First-principles data

With r2SCAN, we obtain for tetragonal Ga3HfNi12 in P4/mmm ((001) in-plane biaxial strain of +2%) (remark: doubtful) an atomic volume of 11.6 Å³ per atom.
With SevenNet-0 (machine-learned potential), we obtain for MgZnSiO4 in Imma a formation energy per atom of -2.37 eV/atom.
With PET-MAD-S 1.6 (machine-learned potential), we obtain for Ga2Al2PAs3 in R3m a formation energy per atom of -0.54 eV/atom.
Calculations on orthorhombic CHfN2Ti2 in Imm2 with PBE yield a formation energy per atom of -1.57 eV/atom.
With r2SCAN, we obtain for orthorhombic GeHfO8Si2 in Cmm2 (remark: doubtful: it includes the strain energy of another functional's geometry) a formation energy per atom of -2.77 eV/atom.
With HSE06@PBE, we obtain for tetragonal CaF4Pb in P4/nmm a calculated smallest direct gap of 5.421 eV.
Calculations on tetragonal AlCl2Pd3Zr2 in I-4m2 with optB88-vdW yield a DOS within ~0.2 eV of EF of 0.523 states/eV per atom.
With PBEsol, we obtain for monoclinic CoGe2Mo in P2_1 (-1% strain applied along the [010] axis) a DOS within ~0.2 eV of EF of 0.836 states/eV per atom, a strain energy of 1.044 meV atom⁻¹ and a stress along the uniaxial loading direction (positive for tension) of -2.414 GPa.
Calculations on tetragonal ordered In0.5Ga0.5N in P-4m2 with PBE (remark: doubtful: the gap is so narrow that the bands may be inverted) yield a harmonic average of the effective mass of holes over crystal directions of 0.083 m_e.
With PBE+D3(BJ), we obtain for In3GaO6 in R32 an electron effective mass of 0.17 m_e.
With PET-MAD-S 1.6 (machine-learned potential), we obtain for trigonal Al2GaP3 in P3m1 an atomic volume of 20.4 Å³ per atom.
Calculations on CdIn2Se4 in I-4 (on the lattice of ZnIn2Se4) with AM05+U yield a calculated smallest direct gap of 0.837 eV. Experiment gives unstrained CdIn2Se4 (β, I-4) a smallest direct gap of 1.49 eV (absorption edge).
Calculations on CdI2-type HfS2 (-1% strain applied along the [1-100] axis) with GLLB-SC yield a harmonic average of the effective mass of holes over crystal directions of 0.736 m_e.
Calculations on rhombohedral N5NbTi4 in R-3m (-1.6% strain applied along the [0001] axis) with PBEsol yield an atomic volume of 9.5 Å³ per atom.
With LDA, we obtain for orthorhombic B3N4Sc in Imm2 a DOS within ~0.2 eV of EF of 0.189 states/eV per atom.
Calculations on rhombohedral AlCu in R-3m with EAM (force field) (remark: doubtful: it relaxed to a cell whose proportions differ from the given one's by over 8%) yield an atomic volume of 14.4 Å³ per atom. As measured, AlCu (C2/m) has a volume of 14.03 Å³/atom (diffraction).
With PBE, we obtain for trigonal Mo3N4Ta in P-3m1 an atomic volume of 10.3 Å³ per atom.
Calculations on tetragonal Co2Cu4PdPt in P4mm (P = 15 GPa) with PBEsol yield a DOS within ~0.2 eV of EF of 0.697 states/eV per atom, a spin polarisation of the electronic states near the Fermi level of -47.31 % and a highest spin magnetic moment among all atomic sites of 1.714 Bohr magnetons.
Calculations on PbCdSe2 in R-3m with TPSS (remark: doubtful: it includes the strain energy of another functional's geometry) yield a formation energy per atom of -0.56 eV/atom.
With LAK, we obtain for a 2D slab of AlInO3 (at the lattice parameters of GaAlO3) (remark: doubtful) an E_vac − E_CBM of 7.36 eV.
With PBE, we obtain for SiGeO4 in Pmn21 an atomic volume of 8.9 Å³ per atom.
With r2SCAN, we obtain for marcasite-type As2Ru in Pnnm ((001) in-plane biaxial strain of +1%) (remark: without LO-TO splitting) a highest-frequency Γ mode without LO–TO splitting of 293 cm^-1.
With PBE+D3(BJ), we obtain for Ti2Cl3I3 in Amm2 (+1% uniaxial strain along [100]) an a of 5.977 angstrom, a lattice constant b of 11.58 angstrom, a cell parameter along the c axis of 6.874 angstrom, a crystallographic density Dx of 4.068 g/cc, an average nearest-neighbor distance of 2.549 angstrom and a shortest center-to-vertex distance in the Ti coordination polyhedron of 2.418 angstrom.
With PBE, we obtain for hexagonal FeNNa in P6_3mc a wavenumber of the lowest-lying optical phonon at the Brillouin zone centre (negative if imaginary) of 52.60 cm^-1.